LDA gives P at the Te position (P_Te) (next to 3 Sb) in BiSb₃S₃Te₃ (R3m, rhombohedral) (8.33% P) a calculated widest gap in the density of states around E_F of 0.227 eV and a calculated HOMO-LUMO energy gap ΔE_HL of 0.000 eV.

HSE06@PBE predicts that Rb at the Cs position (Rb_Cs) in NaCl-type CsF (1 in 16) has a calculated widest gap in the density of states around E_F of 7.372 eV and a calculated HOMO-LUMO energy gap ΔE_HL of 7.372 eV. Experimentally, undoped CsF (Fm-3m) has a band gap of 9.9 eV.